Q: What does DFT-PBEsol give for magnesium cadmium zinc sulfide (Mg2Cd2ZnS5) (Imm2, no. 44)?
A: The theoretical largest eigenvalue gap in the neighborhood of the Fermi level is 1.922 eV and the theoretical energy gap between occupied and unoccupied states is 1.922 eV.

Q: What does DSH give for fluorite calcium fluoride?
A: The theoretical largest eigenvalue gap in the neighborhood of the Fermi level is 13.15 eV and the theoretical energy gap between occupied and unoccupied states is 13.15 eV.
In the lab, it shows a band gap of 12.0 eV.